Simulation summary

crystal  symmetry  system  theory  remark  result  experiment
tetradymite-type Bi₂Se₂Te  -  external pressure of 1.5 GPa  HSE06+D3(BJ)  -  calculated smallest direct gap 0.986 eV  Bi2Se2Te (alloy, R-3m) at ambient pressure: band gap = 0.25 eV (ARPES at 10-80 K)
stannite-type Cu₂CdSnTe₄  -  -1.6% uniaxial strain parallel to [001]  revPBE0  -  calculated smallest direct gap 1.361 eV; strain energy 0.884 meV/atom; tension-positive uniaxial stress -0.559 GPa  -
half-Heusler TiPtGe  F-43m  -0.8% biaxial strain in the (001) plane  GLLB-SC  -  calculated smallest direct gap 2.274 eV  -
KScS2  P-3m1  -  DSH  -  calculated smallest direct gap 4.165 eV  -
In3GaP3Sb  R3m  -  HISS  -  calculated smallest direct gap 1.164 eV; orientationally averaged effective hole mass (harmonic average) 0.183 m₀  -
As1 Ga2 Sb1  Pmm2  -  HSE06 hybrid DFT  -  calculated smallest direct gap 0.553 eV  GaAs0.5Sb0.5 (alloy, F-43m): band gap = 0.81 eV
alpha-bismuth(III) telluride  -  external pressure of 4.5 GPa  DFT-LDA  doubtful: the gap is so narrow that the bands may be crossed or inverted  calculated smallest direct gap 0.138 eV  Bi2Te3 (R-3m) at ambient pressure: smallest direct gap = 0.18 eV
FrLuTe2  P63/mmc  -  DD-r2SCANH  -  calculated smallest direct gap 2.776 eV  -
C3 Ge1 Si4  I-42m  +1% uniaxial strain parallel to [110]  HSE06 hybrid DFT  -  calculated smallest direct gap 0.752 eV; strain energy 1.321 meV/atom; tension-positive uniaxial stress 3.413 GPa  -
Cd2 Te3 Zn1  P3m1  -  HISS+SOC  -  calculated smallest direct gap 1.578 eV  -
Al1 As5 In4  I-4m2  -  B3LYP  -  calculated smallest direct gap 0.942 eV  -
GaAl3BP5  R3m  on the lattice of GaAl3BAs5  GGA-PBEsol  -  calculated smallest direct gap 0.672 eV  -
I3 Li2 Tl1  P-4m2  -  HSE06 hybrid DFT  -  calculated smallest direct gap 3.987 eV  -
triberyllium dinitride  P6₃/mmc  -  RS-DDH  -  calculated smallest direct gap 6.740 eV  Be3N2 (Ia-3): band gap = 3.8 eV (film, ellipsometry)
Au2 Cd1 Se4 Si1  I-42m  -  HSEsol  -  calculated smallest direct gap 0.394 eV; orientationally averaged effective hole mass (harmonic average) 0.127 m₀  -
Al1 Cu2 In1 Se4  I-4  -  HSE06 hybrid DFT  -  calculated smallest direct gap 1.503 eV  -